Calculated properties

We ran PBEsol on rock-salt yttrium nitride (Fm3̄m) and found that its cell volume per atom is 14.3 Å^3/atom. As measured, it has a volume of 14.65 Å³/atom (diffraction).
When Cu5 Mg3 (Amm2) is calculated with EAM (force field), the cell volume per atom is 15.8 Å^3/atom.
When TiCo (Pm-3m) is calculated with MACE-MPA-0 (machine-learned potential) (remark: not the ground state), the cell volume per atom is 13.3 Å^3/atom.
When Ba2 O6 Ta1 Zr1 (Fm3̄m) is calculated with PBEsol, the cell volume per atom is 14.0 Å^3/atom.
When wurtzite aluminum antimonide is calculated with PBEsol, the cell volume per atom is 29.3 Å^3/atom. When AlSb (F-43m) is measured, the volume is 28.86 Å³/atom (diffraction).
We ran LDA on Ge3 N8 Si3 (Imm2) and found that its cell volume per atom is 9.0 Å^3/atom.
We ran PBEsol on Pd1 Pt3 (Pm3̄m) and found that its cell volume per atom is 14.8 Å^3/atom.
We ran MACE-MPA-0 (machine-learned potential) on Ag1 In4 Ni1 (I422) and found that its cell volume per atom is 20.9 Å^3/atom.